CN₃Nb₃V (Pmm2), +2% axial strain in the [010] direction / DFT (PBE) / unit-cell parameter a 3.076 Å / unit-cell parameter b 4.462 Å / lattice constant c 6.181 Å / volumetric mass density 7.512 g cm⁻³ / mean nearest-neighbour (NN) spacing 2.144 Å / shortest Nb–X distance (X in the first shell) 2.145 Å
trigonal tellurium / PBE+D3 (remark: without LO-TO splitting) / highest optical phonon frequency at Γ 126 cm^-1; vs observed: highest zone-centre phonon = 140 cm⁻¹ (trigonal, 300 K, Raman scattering)